First-principles data

GW (G0W0@r2SCAN) gives α-Si3N4 (P31c) (+4.5% shear strain between [0001] and [11-20]) a computed bandgap of 6.45 eV. Measurements on unstrained Si3N4 (P31c) find an optical gap of 5.6 eV (powder, diffuse reflectance edge).
r2SCAN+SOC gives TaGe (Cmcm) a DOS within ~0.2 eV of E$_F$ of 0.576 states/eV per atom.